Simulation summary

Calculations on LaY3O6 in R3 (+2.4% biaxial strain in the (0001) plane, other dimensions held) with DFT (PBE) yield a computed smallest direct gap of 4.245 eV. Calculations on In3GaO6 in R3 (-3% biaxial strain in the (0001) plane) with PET-OMAD-S (machine-learned potential) yield an energy relative to the unstrained cell of 21.81 meV/atom and a mean in-plane stress, positive in tension of -10.04 GPa. With PBE+D3(BJ), we obtain for Se in P3₁21 ((0001) in-plane biaxial strain of +4.5%) a lowest optical phonon at the zone centre (negative if imaginary) of 113.4 cm⁻¹. With PBE+U, we obtain for CoZn3Cr8O16 in C222 an energy of formation of -2.23 eV per atom. With DFT (r2SCAN), we obtain for NiZnSe₂ in R-3m a volume of 16.9 Å³ per atom. With PET-OMat-S (machine-learned potential), we obtain for ZnRuP₂ in R3m ((0001) in-plane biaxial strain of +2.4%) a volume of 19.4 Å³ per atom. Calculations on NbP in I4₁md with DFT (PBE) yield a bulk modulus of 188 GPa. Measurements on NbP (I41md) find a bulk modulus of 207 GPa (synchrotron XRD in a diamond anvil cell). With MACE-MPA-0 (machine-learned potential), we obtain for Rb4Cl3Br in Pmmm a lowest optical phonon at the zone centre (negative if imaginary) of 28.44 cm⁻¹. With DFT (PBE), we obtain for Mg3ZnO4 in Cmmm (-1.6% uniaxial strain along [010]) a lattice constant a of 6.068 Å, a lattice constant b of 8.402 Å, a lattice constant c of 3.038 Å, a density of 4.338 g/cm³, a mean distance to the nearest neighbour of 2.096 Å and a shortest distance from Zn to its first shell of neighbours of 2.118 Å. With Tersoff (force field), we obtain for wurtzite GaAs in P63mc (-0.8% uniaxial strain along [1-100]) an energy relative to the unstrained cell of 0.464 meV/atom and a uniaxial stress, positive in tension of -0.823 GPa. Calculations on BiPb in R-3m with DFT (LDA) yield a volume of 32.2 Å³ per atom. Calculations on VCo2NiSi2 in P21/m with revPBE yield a density of states within about 0.4 eV of the Fermi level of 0.867 states/eV per atom. With DFT (PBEsol), we obtain for WSiC₂ in P3m1 a density of states within about 0.4 eV of the Fermi level of 0.329 states/eV per atom. Calculations on CuMgSe2 in R3m (+2% uniaxial strain along [0001]) with RPBE yield a volume of 25.9 Å³ per atom. With DFT (r2SCAN), we obtain for WTiO₄ in Pmn2₁ a density of states within about 0.4 eV of the Fermi level of 0.406 states/eV per atom. With DFT (PBE), we obtain for rocksalt NiO (remark: doubtful) a volume of 9.0 Å³ per atom. In the lab, it shows a volume of 9.08 Å³/atom (diffraction).